Computed values

When a (10-11) slab of Ta6MoN7 in P-62m, no. 189 is calculated with DFT (r2SCAN), the surface energy is 2.9 J/m2.
We ran DFT (r2SCAN) on a (0001) slab of Nb12InPbSi4C6 in P-6, no. 174 and found that its surface energy is 1.6 J/m2.
When Pd3Ag2Au4 in P31m is calculated with DFT (r2SCAN), the V/N is 17 Å3/atom.
When a (211) slab of L21 Co2VAl is calculated with DFT (r2SCAN), the E_vac − EF is 4.1 eV.
When NiO(OH)2 in P212121, no. 19 is calculated with a learned potential, on slabs that it relaxed and DFT didn't, the mean surface energy γ of the equilibrium morphology (slabs relaxed by ML force field, not by DFT) is 0.52 J/m2, the Wulff area fraction of the main facet family from slabs relaxed with a machine-learning potential but not with DFT is 66 %, the equilibrium crystal shape (ECS) flatness (slabs relaxed by ML potential, not DFT) is 1.08, the equilibrium morphology elongation (slabs optimised with an ML potential, not with DFT) is 3.35 and the Wulff shape sphericity (MLIP-relaxed slabs, no DFT relaxation) is 0.77.
When the (010) surface of Y3Sc7O14 in P1 is calculated with DFT (r2SCAN), the surface energy is 1.2 J/m2.
We ran DFT (r2SCAN) on La2SiON2Cl2 in I-4, no. 82 and found that its calculated bandgap is 3.9 eV.
We ran DFT (r2SCAN) on BaCu2Te2 in Pnma, no. 62 and found that its calculated Eg^dir is 0.81 eV.
We ran HSEsol on Ga16Al15Si2As31 in R3m and found that its density ρ is 4.51 g cm⁻³ and its decomposition energy ΔEd (compound minus competing phases) is 36 meV per atom.
When La3BC2O in Cmcm is calculated with DFT (r2SCAN), the magnetic moment is 0.0 μB per atom.
We ran DFT (r2SCAN) on a (100) slab of Nb2Fe2CoSi in Cmcm, no. 63 and found that its E_vac − EF is 4.2 eV.
Experiment gives GaAlO3 (alloy, R-3c) a band gap of 6.45 eV (film, XPS energy-loss onset). We ran hybrid DFT (HSE06) on GaAlO3 in Pna21, no. 33 and found that its calculated Eg^dir is 5.45 eV.
We ran hybrid DFT (HSE06) on Cs3Li2CuSeS2 in P21/m, no. 11 and found that its calculated Eg^dir is 3.18 eV and its calculated band-gap energy (incl. SOC) is 3.11 eV.
We ran r2SCAN+rVV10 on La2BiO2 in Cmcm, no. 63 and found that its shear elastic modulus is 35 GPa and its Young's modulus (Y) is 90 GPa.
We ran hybrid DFT (HSE06) on BiO(NO3) in Pcca and found that its calculated Eg^dir is 4.14 eV and its calculated band-gap energy (incl. SOC) is 3.45 eV.
We ran DFT (r2SCAN) on a (111) slab of HfIn in Cmcm, no. 63 and found that its surface energy is 1.3 J/m2.
Experiment gives PtSn (P63/mmc) a density of 13.18 g/cm³ (niggliite, nickeline group). When NiAs-type PtSn is calculated with DFT (PBEsol), the density ρ is 13.01 g cm⁻³, the decomposition energy ΔEd (compound minus competing phases) is -77 meV per atom and the electronic density of states at the Fermi level N(EF) is 0.36 per eV per atom.
We ran r2SCAN+rVV10 on CaBi2O4 in C2/m, no. 12 and found that its E_f is -1.9 eV/atom.
We ran DFT (r2SCAN) on Ca2Pd6B in Fm-3m, no. 225 and found that its density ρ is 8.46 g cm⁻³, its decomposition energy ΔEd (compound minus competing phases) is -86 meV per atom, its cohesion energy is 4.58 eV/atom and its electronic density of states at the Fermi level N(EF) is 0.21 per eV per atom.
When Mg7HfSn7GeF48 in R3, no. 146 is calculated with DFT (r2SCAN), the E_f is -3.2 eV/atom.
When a (001) slab of Sr3Ir8Ge7Si in Amm2, no. 38 is calculated with the study of adsorption in BEEF-vdW (on RPBE's structures), the standard deviation of the hydrogen adsorption energy over the BEEF-vdW ensemble is 0.14 eV, the Bayesian error estimate for the CO adsorption energy (BEEF-vdW) is 0.18 eV and the BEEF-vdW ensemble uncertainty in the adsorption energy difference between H and CO is 0.15 eV.
When Ni3IrGe4 in P21/m is calculated with DFT (r2SCAN), the compression modulus is 160 GPa.
When a (11-22) slab of SrPd4B in P6/mmm, no. 191 is calculated with DFT (r2SCAN), the surface energy is 1.3 J/m2.
When Ba3Cu2Sc2O5Se2 in I4/mmm, no. 139 is calculated with DFT (r2SCAN), the magnetic moment is 0.0 μB per atom.